Calculated properties

Y2Th2GeTe5 [P2/m, no. 10]; r²SCAN+rVV10; mean atomic volume 34.6 Å3/atom
LiMo3AsS5 [Cm, no. 8]; r2SCAN; mean atomic volume 18.4 Å3/atom
MnNi4Sn [F-43m, no. 216]; r2SCAN; mean atomic volume 12.7 Å3/atom
Ca2H(BH4)3 [I-4m2, no. 119]; r2SCAN; mean atomic volume 8.3 Å3/atom
Ni3SnP6 [Pmma, no. 51]; r2SCAN; mean atomic volume 15.4 Å3/atom
LiGe [P42/mmc, no. 131]; r2SCAN; mean atomic volume 15.6 Å3/atom [measured: LiGe (I41/a): volume 17.23 Å³/atom (293 K, diffraction)]
Ba2Sc2O5 [I4122, no. 98]; r2SCAN; mean atomic volume 15.9 Å3/atom
KMoCl4 [Cmc21]; r²SCAN+U+rVV10; mean atomic volume 26.7 Å3/atom
SrPtGe [Pnma]; r2SCAN; mean atomic volume 21.6 Å3/atom
Li2Mn3Te4 [I-42m, no. 121]; r²SCAN+rVV10; mean atomic volume 28.5 Å3/atom
Rb2NaInH6 [Fm-3m, no. 225]; PBEsol; mean atomic volume 15.4 Å3/atom
RbLi6NbO6 [R-3m, no. 166]; r2SCAN; mean atomic volume 10.2 Å3/atom
LiSrNbS4 [I-4, no. 82]; r2SCAN; mean atomic volume 25.0 Å3/atom
Cr2TeO6 [P42/mnm]; r²SCAN+rVV10; mean atomic volume 10.3 Å3/atom [measured: volume 10.35 Å³/atom (diffraction)]
Na2Tl5Bi [I4/mmm]; r2SCAN; mean atomic volume 28.7 Å3/atom
spinel magnesium indium selenide; r²SCAN+rVV10; mean atomic volume 25.7 Å3/atom
Ba2LuBiO6 [R-3, no. 148]; HSE06; mean atomic volume 15.4 Å3/atom
PbHgCdO4 [Pmc21]; r2SCAN; mean atomic volume 13.8 Å3/atom
Ta2ReB2 [P4/mbm, no. 127]; PBE; mean atomic volume 12.1 Å3/atom
thorium tetraboride [P4/mbm, no. 127]; r2SCAN; mean atomic volume 10.9 Å3/atom [measured: volume 10.83 Å³/atom (diffraction)]
LuSc2ReC4 [Immm, no. 71]; r2SCAN; mean atomic volume 12.1 Å3/atom
NiTiO3 [P1]; r²SCAN+U; mean atomic volume 10.4 Å3/atom [measured: NiTiO3 (R-3): volume 10.11 Å³/atom (diffraction)]
tungsten pentoxide [C2/c, no. 15]; r2SCAN; mean atomic volume 11.7 Å3/atom
Cu2TaNbSe4 [P3m1, no. 156]; r²SCAN+rVV10; mean atomic volume 18.5 Å3/atom
NaCrON [I212121, no. 24]; r²SCAN+rVV10; mean atomic volume 13.0 Å3/atom
K2Re3As3 [P-6m2, no. 187]; PBE; mean atomic volume 24.6 Å3/atom
TiIr2Sn2 [P-3m1]; r2SCAN; mean atomic volume 18.5 Å3/atom
Hf3Zr2Ge3 [P63/mcm, no. 193]; r2SCAN; mean atomic volume 19.3 Å3/atom
Mg2Rh5H11 [I-4m2]; r2SCAN; mean atomic volume 8.8 Å3/atom
Ag2GeTe3 [Cmc21, no. 36]; r²SCAN+rVV10; mean atomic volume 30.8 Å3/atom
La2PI [R-3m]; r²SCAN+rVV10; mean atomic volume 31.0 Å3/atom
TlAlF6 [P4122]; PBE0; mean atomic volume 18.8 Å3/atom